DFT results

optB86b-vdW gives ZnHgSiSe2S2 (No. 81) (biaxial ε∥ = +1.5%, (110) plane) a hole mass (harmonic mean over directions) of 0.588 m_e.
HSE06@PBE gives In4CdZnSe8 (No. 5) a theoretical band gap of 1.7 eV.
DFT-PBE predicts that L12 FeNi3 (No. 221) has a density of states within about 0.2 eV of the Fermi level of 0.744 states/eV per atom, a mean Fermi velocity of 3.280 10⁵ m/s, a spin polarisation near the Fermi level of -59.58 % and a largest spin moment on one atom of 2.883 μB. When it is measured, the ordered moment is 2.75 μB (for Fe, neutron diffraction).
DFT-PBEsol predicts that NiFeMn2 (No. 123) (biaxial ε∥ = +1.5%, (100) plane) (remark: doubtful) has a theoretical band gap of 0.0 eV.
DFT-PBEsol predicts that Y2CdSe4 (Fd-3m) (at 1.5 GPa) has an enthalpy relative to the P3m1 structure of -385.8 meV/atom.
DFT-r2SCAN gives K4SbNiO5 (Cm) a largest spin moment on one atom of 1.750 μB.
GFN1-xTB (tight binding) gives SiGe (No. 194) a bulk modulus of 105 GPa.
PBE+D3 gives Hg3Cd3SSe5 (No. 156) a volume of 28 Å³ per atom.